Computed values

With DFT-PBE, we obtain for neutral antisite hafnium on the zirconium sublattice in HfO4Zr in P2_1, #4 (calculated in a cell of 24 atoms) a mean outward shift of the defect site's first shell of neighbours of -0.014 Å and a largest shift of a host atom of 0.017 Å.
Calculations on S3SeW2 in P-6m2, #187 with PBE+D3(BJ) yield a calculated widest gap near the Fermi level of 0.532 eV and a calculated gap between filled and empty levels of 0.532 eV.
Calculations on In6SSe5 in Cm, #8 with SevenNet-l3i5+D3(BJ) (machine-learned potential) yield a shear modulus (Hill average) of 12.03 GPa, a Young's modulus (Hill average) of 31.66 GPa and a Poisson's ratio (Hill average) of 0.316.
Calculations on Ni with WC yield a density of states within about 0.4 eV of the Fermi level of 1.577 states/eV per atom, a spin polarisation near the Fermi level of -66.03 %, a largest spin moment on one atom of 0.665 μB, a Drude plasma energy (mean over directions) of 6.991 eV and a resistivity times mean free path, ρλ (mean over directions) of 4.083 10⁻¹⁶ Ω m². Experiment gives it an ordered moment of 0.6 μB (for Ni, reduced to saturation at 0 K) and a plasma energy of 4.88 eV (Drude fit by eye to infrared optical constants). Experiment gives Ni (Fm-3m) a product of resistivity and mean free path of 18.3 10⁻¹⁶ Ω m² (film, 295 K, by Fuchs' model, Fuchs-Sondheimer fit of resistivity against thickness).
With hybrid DFT (HSE06), we obtain for MgS2(11-20) in R-3m, #166 (film thickness 7.9 Å) an ionization energy of 5.90 eV.
Calculations on silicon-site bismuth (site 2 of 2) in O2Si in I-4m2, #119 (Bi doping level: 10%) with DFT-PBE yield a net spin moment of the cell of 1 μB and a largest spin moment on one atom of 0.248 μB.
Calculations on the (010) surface of Co2AsSb in Cm (16.4 Å film) with DFT (r2SCAN) (remark: doubtful: it includes the strain energy of another functional's geometry) yield a surface energy of 1.24 J/m2.
Calculations on α-BrHfN with HSE06@PBE yield a calculated band gap of 3.34 eV.
With DFT-PBE, we obtain for Co3NiSi8 in Cmmm, #65 a density of states within about 0.4 eV of the Fermi level of 0.282 states/eV per atom.
With PW91, we obtain for BiInIr(110) in F-43m, #216 (film thickness 6.8 Å) a density of states within about 0.2 eV of the Fermi level of 0.658 states/eV per atom.
Calculations on AlB2-type B2Mo(11-20) (film thickness 10.6 Å) with vdW-DF-cx yield a density of states within about 0.2 eV of the Fermi level of 0.509 states/eV per atom.
With PET-OMat-S (machine-learned potential), we obtain for a neutral Ge-on-Pb antisite (next to 2 Ge and 2 Pb) in GePb2 in I-4m2 (30-atom cell, Pb-rich) a defect formation energy of -0.92 eV.
With DFT (r2SCAN), we obtain for As3Nb2P(010) in Cm, #8 (film thickness 8.3 Å) a mean distance to the nearest neighbour of 2.530 Å, a distance between the film's outermost nuclei of 6.995 Å and a shortest distance between two atoms of 2.421 Å.
Calculations on InN2Sc(100) in C2/m, #12 (film thickness 9.7 Å) with DFT-PBEsol yield a surface energy of 2.16 J/m2.
With MACE-MPA-0 (machine-learned potential), we obtain for CuO(101) in P4_2/mmc, #131 (film thickness 10.2 Å) a surface energy of 0.54 J/m2.
Calculations on a 2D form of BiSb3Te6 in Cm, #8 (layer count 2) with hybrid DFT (HSE06) yield a calculated band gap of 0.66 eV. As measured, bulk BiSb3Te6 (alloy, R-3m) has a band gap of 0.17 eV (FTIR absorption edge).
Calculations on alpha-Zr in P63/mmc with MEAM (force field) yield a volume of 23.2 Å³/atom. Measurements on it find a volume of 23.28 Å³/atom (diffraction).
Calculations on N substituting for O (next to 1 Al and 2 Nb) in AlNbO4 in Pbcn (1 in 32) with DFT (r2SCAN) yield a net spin moment of the cell of 1 μB and a largest spin moment on one atom of 0.613 μB.
With DFT-PBEsol, we obtain for the neutral gallium vacancy in Cu2GaInO4 in P-3m1, #164 (calculated in a cell of 32 atoms) a mean outward shift of the defect site's first shell of neighbours of 0.200 Å and a largest shift of a host atom of 0.230 Å.
Calculations on the (11-20) surface of SrCuSb in P63/mmc (8.9 Å film) with DFT-PBEsol yield an electron affinity of 2.90 eV.
With DFT-PBEsol, we obtain for neutral interstitial hydrogen in CNb in F-43m, #216 (calculated in a cell of 32 atoms) a largest shift of a host atom of 0.073 Å.
With Stillinger-Weber (force field), we obtain for SSe2Te2Zn5 in R3m, #160 (remark: without LO-TO splitting) a top optical phonon of 417 cm-1.
With HSE06@PBE, we obtain for the (001) surface of ZnWO4 in P2/c (10.0 Å film) a calculated band gap of 5.06 eV.
Calculations on CdMg5O6 in C2/m, #12 with MACE-MPA-0+D3(BJ) (machine-learned potential) yield a volume of 10.0 Å³/atom.